compound, symmetry, case, experiment, theory, remark, result
InSbSe₂Te, R3m, -, -, r2SCAN meta-GGA, -, calculated band gap Eg 0.48 eV
MoZrC₂, P4/mmm, "+2.25% uniaxial strain along [001], other dimensions held", -, DFT (PBEsol), -, mean NN distance 2.251 Å; min. C–1NN distance 2.251 Å; first-shell C bond distance (max.) 2.280 Å
ordered Ge₀.₄Si₀.₆, R3m, "+2.4% biaxial strain in the (0001) plane, other dimensions held", -, DFT (PBE), -, E_strain 14.74 meV/atom; half-trace of the in-plane stress tensor (compression negative) 4.274 GPa
SnSi₃CGe₃, Pmm2, -, -, PET-OMAD-S (machine-learned potential), -, atomic volume 19.1 A^3/atom
rock salt PbSe, -, -, bulk modulus 50 GPa, DFT (PBEsol), -, bulk modulus B0 54 GPa
1T-HfSe₂, -, -0.75% biaxial strain in the (0001) plane, "unstrained HfSe2 (P-3m1): density 7.46 g/cm³; unstrained HfSe2 (hexagonal, P-3m1): a = 3.75 Å", PBE+D3(BJ), -, lattice parameter along the a axis 3.687 Å; unit-cell edge length c 6.084 Å; ρ 7.799 g cm⁻³; mean NN distance 2.663 Å; min. Hf–1NN distance 2.663 Å; first-shell Hf bond distance (max.) 2.663 Å
Nb₂Ti₃N₅, R-3m, -3.6% biaxial strain in the (10-10) plane, -, DFT (PBE), -, atomic volume 9.7 A^3/atom
M'-type TaYO₄, -, +1.5% biaxial strain in the (100) plane, unstrained TaYO4 (P2/c): volume 12.21 Å³/atom (diffraction), MACE-MPA-0 (machine-learned potential), -, atomic volume 13.0 A^3/atom
In3BAs4, R3m, -, -, r2SCAN+rVV10, -, electronic density of states near the Fermi level (within about 0.2 eV) 0.046 states/eV per atom
VBiO₄, P4/nbm, +2.4% uniaxial strain along [100], unstrained VBiO4 (Pbcn): volume 13.51 Å³/atom (diffraction), DFT (PBEsol), -, atomic volume 12.6 A^3/atom
AuSbS2, C2/m, at 1.5 GPa, -, DFT-LDA, -, calculated band gap Eg 0.00 eV
HgInGaTe4, I-4, +2.25% biaxial strain in the (001) plane, -, DFT (PBE), without LO-TO splitting, ω_max(Γ) 194 1/cm
TiZrV₂N₄, Pmm2, -, -, DFT (PBE), -, electronic density of states near the Fermi level (within about 0.2 eV) 0.613 states/eV per atom
CrVO3, R3, -, -, DFT (PBE), -, atomic volume 9.8 A^3/atom
GaInSbAs, Pmm2, -, -, PET-OMat-S (machine-learned potential), -, atomic volume 29.9 A^3/atom
TaPb₂LaO₆, C2/m, -, -, MACE-MPA-0 (machine-learned potential), -, E_f -2.48 eV/atom
Ag₄NaI₅, C2/m, -, -, GFN1-xTB (tight binding), -, atomic volume 29.2 A^3/atom
ordered Fe₃Ge₀.₅Si₀.₅, P4/mmm, +1% biaxial strain in the (001) plane, -, DFT (PBE), -, atomic volume 11.9 A^3/atom
Co₃RuSi₄, R3, -, -, r2SCAN+rVV10, -, magnetic moment per atom 0.16 μB/atom
Cu₃AgPt, R3m, -, -, EAM (force field), -, atomic volume 13.5 A^3/atom
Al₄CuTi, Amm2, -0.5% biaxial strain in the (001) plane, -, EAM (force field), -, E_strain 0.250 meV/atom; half-trace of the in-plane stress tensor (compression negative) -0.505 GPa
rock-salt LiCl, Fm-3m, at 6 GPa, LiCl (Fm-3m) at ambient pressure: volume 17.00 Å³/atom (diffraction), DFT-LDA, -, atomic volume 13.6 A^3/atom
PbZrBa₂O₆, P4/mmm, -, -, BLYP, -, atomic volume 16.7 A^3/atom
cubic ZrO₂, Fm-3m, -, "band gap 5.8 eV (cubic fluorite, indirect)", r2SCAN meta-GGA, -, calculated band gap Eg 3.94 eV